Simulation summary

As measured, SnS (Pnma) has an ionisation energy of 4.71 eV (single crystal, 300 K, XPS). According to MS2, a (110) slab of alpha-SnS (space group No. 62) (thickness t = 7.6 Å) has an ionization potential of 5.18 eV.
According to PET-OMat-S (machine-learned potential), a vanadium substitutional on Ti in orthorhombic Si1 Ti1 (space group No. 65) (1-in-16 doping, with +1.2% equibiaxial strain parallel to (100)) has a substitution energy E_sub of 0.54 eV.
According to PBEsol, HfRhSi (space group P-62m) has a DOS near EF (about ±0.4 eV) of 0.546 states/eV per atom.
According to PBEsol, a neutral Sc-site vacancy (site 1 of 2) in tetragonal In1 N4 Sc2 Y1 (space group No. 119) (biaxially strained by +2.25% in the (001) plane, cell of 32 atoms) (remark: doubtful: the moment doesn't fit the electron count, so bands are partly filled on this k-mesh) has a total spin moment ms of the cell of 0.800 μ_B and a largest atomic spin magnetic moment of 0.080 μ_B.
At the PBE+D3(BJ) level, monoclinic Hf3 S4 Se2 (space group No. 8) shows an average spacing between neighboring layers of 5.875 Å.
At the PBEsol level, monoclinic In1 O7 Sc1 Si2 (space group No. 5) shows a lattice constant a of 6.563 Å, a length of lattice vector b of 8.560 Å and a c-axis length of 4.709 Å.
At the LDA level, orthorhombic Hf1 Nb4 Ta1 W4 Zr2 (space group No. 25) shows a density ρ of 12.66 g/cm3, an average distance from each atom to its closest neighbor of 2.803 Å, a lattice constant a of 5.307 Å, a length of lattice vector b of 5.379 Å, a c-axis length of 7.575 Å and a mean nearest-neighbour (NN) distance of hafnium for a coordination number of 16 of 3.167 Å.
At the PBE+D3 level, rhombohedral Ge2 Mg1 O6 Zn1 (space group No. 146) shows an average volume per atom of 10.2 Å³ per atom.
According to r2SCAN, a B substitutional on Si (site 10 of 10) in monoclinic Si5 Sn3 (space group No. 6) (B doping level: 5%) has a lattice constant a of 7.133 Å, a length of lattice vector b of 4.059 Å, a c-axis length of 13.71 Å, an average nearest-neighbor distance at the 4-coordinate dopant site of 2.242 Å and a relative change in mean atomic volume of -2.766 %.
At the PBEsol level, ScAlO3 (space group R32) shows a ΔEf of -3.27 eV atom⁻¹.
According to PBE, Sc3AlN4 (space group C2/m) has a lattice constant a of 10.34 Å, a length of lattice vector b of 3.123 Å and a c-axis length of 5.434 Å.
Experiment gives Ag (Fm-3m) a mean surface energy of 1.14 J/m² (crystal-vapor). According to LDA, a (0001) slab of 4H-Ag (thickness t = 4.7 Å) (remark: doubtful: it includes the strain energy of another functional's geometry) has a surface energy γ of 1.16 J/m2.
At the PBE+D3(BJ) level, a neutral Al-site vacancy (next to 2 As and 2 Sb) in tetragonal Al2 As1 Sb1 (space group No. 115) (32-atom supercell, elemental reference states) (remark: doubtful: it includes the strain energy of another functional's geometry) shows an E_form of 3.03 eV.
At the PBE level, the (110) surface of NbP (space group I41md) (5.9 Å film) shows a WF of 3.66 eV.
At the PBE level, the (010) surface of NiSb2 (space group Pnnm) (12.7 Å film) shows a DOS near EF (about ±0.2 eV) of 0.550 states/eV per atom.
In the lab, undoped PbS0.5Se0.5 (alloy, Fm-3m) shows a band gap of 0.33 eV (300 K). According to PBE, a N substitutional on Se in orthorhombic Pb2 S1 Se1 (space group No. 59) (1 of 8 replaced) has a calculated largest energy gap near the Fermi level of 0.331 eV and a calculated ε(lowest unoccupied) − ε(highest occupied) of 0.000 eV.
According to WC, a (010) slab of orthorhombic Ir1 O4 W1 (space group No. 65) (thickness t = 13.5 Å) has a WF of 5.11 eV.
According to r2SCAN, orthorhombic Co1 Fe1 Pd2 (space group No. 47) has a DOS near EF (about ±0.4 eV) of 0.687 states/eV per atom, a spin polarisation in the vicinity of the Fermi level of -65.08 % and a largest atomic spin magnetic moment of 3.332 μ_B.
At the PBEsol level, a (0001) slab of dhcp Cu (thickness t = 6.2 Å) shows an average distance from each atom to its closest neighbor of 2.498 Å, a slab thickness between the outermost nuclei of 4.057 Å and a min. internuclear distance of 2.498 Å.
At the PBE0@PBE level, a (001) slab of cubic Na3SbSe4 (space group No. 217) (thickness t = 18.5 Å) shows a conduction band minimum below the vacuum level of 3.95 eV.
According to r2SCAN, a (10-10) slab of hexagonal Ba1 Cu1 (space group No. 194) (thickness t = 3.9 Å) (remark: doubtful) has a DOS near EF (about ±0.2 eV) of 0.805 states/eV per atom.
Measurements on undoped BN (zincblende, F-43m) find a band gap of 6.4 eV (300 K). At the r²SCAN+D4 level, O substituting for N in BN (space group F-43m) (1 in 27) shows a calculated largest energy gap near the Fermi level of 4.884 eV and a calculated ε(lowest unoccupied) − ε(highest occupied) of 0.000 eV.
Measurements on Ti (P6/mmm) find a = 4.63, c = 2.81 Å (ω). Measurements on Ti (α, P63/mmc) find a density of 4.506 g/cm³. According to PBE, Ti (space group P6/mmm) has a lattice constant a of 4.572 Å, a c-axis length of 2.827 Å, a density ρ of 4.659 g/cm3, an average distance from each atom to its closest neighbor of 2.702 Å and a min. internuclear distance of 2.640 Å.
At the MACE-MPA-0 (machine-learned potential) level, rhombohedral Al2 La1 O6 Y1 (space group No. 155) (remark: doubtful: the cell and its end members may not have kept one structure) shows an excess enthalpy over a mechanical mixture of R-3c LaAlO3 and R-3c YAlO3 of 8.203 meV/atom.
At the PBE level, a (010) slab of monoclinic Ag1 Br3 Li2 (space group No. 12) (thickness t = 18.0 Å) shows an ionization potential of 5.75 eV.
According to vdW-DF2, a Sb substitutional on Hf (site 1 of 2) in hexagonal Hf3 Re1 S8 (space group No. 187) (1 of 9 replaced) has a DOS near EF (about ±0.4 eV) of 0.306 states/eV per atom.
According to r2SCAN, neutral interstitial H in tetragonal Hg1 Se1 (space group No. 119) (32-atom supercell at -0.75% equibiaxial strain parallel to (001), Se-rich growth conditions) (remark: doubtful: it includes the strain energy of another functional's geometry) has an E_form of 1.13 eV.
According to LDA, a neutral N antisite on the Al site in a sheet of Al1 N1 (calculated in a cell of 32 atoms) has a calculated largest energy gap near the Fermi level of 2.457 eV and a calculated ε(lowest unoccupied) − ε(highest occupied) of 0.000 eV.
According to r²SCAN+D3(BJ), a sheet of PdPtSTe (space group R3m) (4 layers) (remark: doubtful) has a WF of 5.73 eV.
According to LDA, a (110) slab of fluorite-type CoSi2 (thickness t = 5.6 Å) (remark: doubtful: it includes the strain energy of another functional's geometry) has a surface energy γ of 2.05 J/m2.
Experiment gives TiO2 (rutile, P42/mnm) a mean surface energy of 2.2 J/m² (calorimetry). According to PBEsol, the (001) surface of TiO2 (space group Pnma) (13.5 Å film) has a surface energy γ of 0.78 J/m2.
At the PBE level, hexagonal Cd1 Te4 Zn3 (space group No. 186) (remark: doubtful: it includes the strain energy of another functional's geometry) shows a ΔEf of -0.30 eV atom⁻¹.